Bi4SnTe7 (space group P-3m1) by r2SCAN+rVV10 → atomic volume 34.5 Å³ per atom
Mg9Se8I2 (space group P-3m1) by r2SCAN+rVV10 → E_f -1.42 eV per atom
PdZr2S4 (space group Pm) by vdW-DF3-opt2 → atomic volume 20.5 Å³ per atom
Rb3V5O14 (space group P31m) by r2SCAN+rVV10 → atomic volume 15.2 Å³ per atom; vs measured: volume = 15.76 Å³/atom (296 K, diffraction)
BaIr₂B₂ (space group I4/mmm) by r2SCAN → atomic volume 17.8 Å³ per atom
GeCl₃ (space group R3̄) by rev-vdW-DF2 → atomic volume 30.4 Å³ per atom
Cs₂KO(NO₂) (space group I4cm) by r2SCAN+rVV10 → net spin moment 0.00 μB/atom
MgGeAs (space group Imm2) by PBEsol → atomic volume 23.8 Å³ per atom
Ti6CO2 (space group P-31m) by r2SCAN → ρph(300 K) along the most conductive axis 116.16 μΩ·cm
BaSbO₃ (space group R3̄) by r2SCAN → crystal density 6.68 g/cm³, E_compound − E_competing phases 69 meV/atom, E_coh per atom 4.82 eV per atom
NeAs₂ (space group P6₃/mmc) by HSE06 → calculated E_gap 2.21 eV
Ta₅Se₂ (space group I4/mmm) by r2SCAN → degree of current spin polarization (negative when minority-spin dominated) 0.0 %, ωp,min over all directions 2.25 eV, max. eigenvalue of the ωp tensor 4.30 eV, ρλ 15.8 10⁻¹⁶ Ω m², ρλ along the best axis 12.0 10⁻¹⁶ Ω m², resistivity–mean free path product along the least favorable axis 45.3 10⁻¹⁶ Ω m²
La₂URu₃ (space group P6₃/mmc) by r2SCAN → crystal density 10.80 g/cm³, E_coh per atom 5.83 eV per atom, N(EF) 0.356 per eV per atom
tellurium disulfide (space group C2) by r2SCAN → E_f 0.06 eV per atom
BaIrIn₂Pb₂ (space group Pmma) by r2SCAN → total solar absorptance of a smooth, flat surface 46 %, negative of the ratio of the real to the imaginary part of the permittivity at 250 nm 0.68, reflectance at 250 nm 57 %, light transmittance τv of a layer of thickness 10 nm under daylight illumination 19 %, reflectivity difference ΔR between polarisations at λ = 250 nm 3 points
RbTiF5 (space group C2/m) by HSE06, on the structure from r2SCAN, of the electrons alone, at long wavelengths → n (HSE06) 1.489, HSE06-calculated refractive-index anisotropy Δn 0.040